DFT results

According to HISS, B19 WIr (space group Pmma) (+1.12% shear strain between [001] and [100]) has a density of states within about 0.2 eV of the Fermi level of 0.478 states/eV per atom and a mean Fermi velocity of 6.412 10⁵ m/s.
At the r²SCAN level, Cd₃MgTeSe₃ (space group R3m) shows a hole mass (harmonic mean over directions) of 0.324 m_e.
At the HSE06 level, InCoPd₂ (space group P4/mmm) shows a transverse speed of sound in a polycrystal of 2.343 km/s and an elastic Debye temperature of 312.2 K.
According to GGA-PBEsol, Sc5Co4Sb (space group P4/mmm) has an energy of formation of -0.4 eV/atom.
According to HSE06, CrCuCl₃Br (space group P1) (remark: not the ground state; doubtful) has a hole mass (harmonic mean over directions) of 4.342 m_e.
According to PET-OMat-S (machine-learned potential), ordered MnAl₁.₅Ga₁.₅ (space group C222) (ε_biax = -2.4% in the (001) plane) has a volume of 14 Å³/atom.
According to optB88-vdW, Ag3P (space group Pm-3m) (remark: without LO-TO splitting) has a top optical phonon of 342 cm-1.
According to GGA-PBEsol, SnCu₂SrSb₂ (space group P3̄m1) has an energy of formation of -0.3 eV/atom.
According to HSE06, Pd₇Mo (space group I4/mmm) has a volume of 15 Å³/atom.
According to r²SCAN, Sn₂Pt (space group I4/mcm) has a density of states within about 0.2 eV of the Fermi level of 0.458 states/eV per atom.
According to MACE-MPA-0 (machine-learned potential), Zr₄N₃ (space group R3m) has a volume of 14 Å³/atom.
When unstrained UCoGa5 (P4/mmm) is measured, the volume is 17.21 Å³/atom (diffraction). According to PBEsol+SOC, UCoGa5 (space group P4/mmm) (+2% uniaxial strain along [001]) has a volume of 17 Å³/atom.
At the TPSSh level, Ga₃In₃P₂As₄ (space group P3m1) shows a calculated smallest direct gap of 0.723 eV.
According to mBEEF, GaAu₂Mg (space group Fm3̄m) (ε_biax = +1.6% in the (001) plane) (remark: doubtful: the k-mesh, or the interpolation on it, may be too coarse) has an energy relative to the unstrained cell of 1.360 meV/atom and a mean in-plane stress, positive in tension of 0.438 GPa.
According to r2SCAN+rVV10, C₁₀H₁₄O₄Pd (space group P1̄) (remark: doubtful) has a mean electron mass of 5.97 m_e.
According to GGA-PBEsol, ZnV₇ (space group I4/mmm) (remark: without LO-TO splitting) has a top optical phonon of 287 cm-1.
Measurements on WNiSr2O6 (I4/m) find a = 5.56, c = 7.919 Å (powder, X-ray diffraction). Measurements on WNiSr2O6 (tetragonal double perovskite, I4/m) find a density of 6.97 g/cm³ (powder, nanostructure, 292 K, X-ray density, nanocrystalline, 49 nm crystallites, XRD Rietveld refinement). According to r²SCAN, tetragonal WNiSr₂O₆ has a density of 6.948 g/cm³, a mean distance to the nearest neighbour of 2.073 Å, a lattice constant a of 5.556 Å, a lattice constant c of 7.956 Å and a mean distance from the Ni site to its 4 nearest neighbours of 2.043 Å.
According to r²SCAN, NiPtHf₂ (space group P2₁/m) has a calculated band gap of 0.0 eV.
When Mg3N2 (anti-bixbyite, Ia-3) is measured, the band gap is 2.8 eV. At the HSE06 level, anti-B-sesquioxide-type Mg₃N₂ (space group C2/m) shows a calculated smallest direct gap of 2.704 eV and a hole mass (harmonic mean over directions) of 0.590 m_e.
According to PET-OMAD-S (machine-learned potential), B₄P₃Bi (space group I4̄2m) has a lowest optical phonon at the zone centre (negative if imaginary) of 169.1 cm⁻¹.
At the GGA-PBEsol level, hcp Ru shows a density of states within about 0.2 eV of the Fermi level of 0.796 states/eV per atom and a mean Fermi velocity of 6.559 10⁵ m/s.
According to PET-MAD-S 1.6 (machine-learned potential), ReRa₂LiO₆ (space group Fm3̄m) has a bulk modulus of 54 GPa.
At the GGA-PBEsol level, NbTaMn₂O₈ (space group P2) shows a largest spin moment on one atom of 3.563 μB.
According to GLLB-SC, Y₂H₂BrI₃ (space group P3̄m1) (P3̄m1-type order, 20% pairs of dissimilar atoms) has a hole mass (harmonic mean over directions) of 1.263 m_e.